Calculated properties

We ran GW (G0W0 from HSE06) on YAgOTe [R-3m] and found that its calculated energy gap is 1.10 eV.
We ran r2SCAN on ZrLi2KCsSe4 [P2, monoclinic] (-3% uniaxial strain along [100], other dimensions held) (remark: without LO-TO splitting) and found that its highest Γ-point phonon frequency is 434 cm-1.
We ran PET-OMat-S (machine-learned potential) on IrPrSi [P4/nmm, tetragonal] and found that its formation energy per atom is -0.92 eV atom⁻¹.
When Al2S3 (dialuminum trisulfide) [R-3, rhombohedral] is calculated with r2SCAN, the calculated smallest valence-to-conduction band gap at the same k-point is 2.893 eV. When Al2S3 (α, P61) is measured, the band gap is 4.1 eV (300 K).
When CoIr5 [P4/mmm, tetragonal] is calculated with PBEsol+DMFT, the largest long-lived d-shell local moment in the paramagnetic state is 0.621 μ_B, the maximum instantaneous local moment of a d shell is 1.595 μ_B and the mass enhancement m*/m is 1.429.
We ran r2SCAN on Hg2AgBS4 [I-4, tetragonal] (remark: without LO-TO splitting) and found that its highest Γ-point phonon frequency is 596 cm-1.
When Cu2Sb (dicopper antimonide) [P6_3/mmc, hexagonal] is calculated with mBEEF, the calculated energy gap is 0.00 eV. In experiments on Cu2Sb (P4/nmm), the band gap is 0 eV (a metal, no gap).
We ran r2SCAN+D3(BJ) on 1T-TiSe2 [P-3m1] (+4.5% shear strain between [1-100] and [0001]) and found that its calculated energy gap is 0.00 eV. In the lab, unstrained TiSe2 (P-3m1) shows a band gap of 0.07 eV.
When AlGa2NP2 [P3m1, trigonal] (+2% biaxial strain in the (0001) plane) is calculated with PBEsol+D3, the strain energy Es is 8.341 meV atom⁻¹ and the mean in-plane normal stress in the tension-positive convention is 3.717 GPa.
We ran PET-MAD-S 1.6 (machine-learned potential) on GeSi5C5Sn [P3m1, trigonal] (+0.8% biaxial strain in the (0001) plane) (remark: without LO-TO splitting) and found that its highest Γ-point phonon frequency is 907 cm-1.
When CsK2Br3 [P-3m1] is calculated with PET-MAD-S 1.6+D3(BJ) (machine-learned potential), the lowest optical phonon frequency at Γ (imaginary shown as negative) is 48.68 cm-1.
We ran r2SCAN on Lu3GeS2 [P-3m1, trigonal] (on the lattice of Sc3GeS2) and found that its c-axis resistivity scaling figure of merit (ρ0λ) is 24.83 10⁻¹⁶ Ω m².